Experiment gives MnRh (Pm-3m) a volume of 14.20 Å³/atom (diffraction). DFT-PBEsol gives intermetallic MnRh [#221] a V/N of 13.5 Å^3/atom.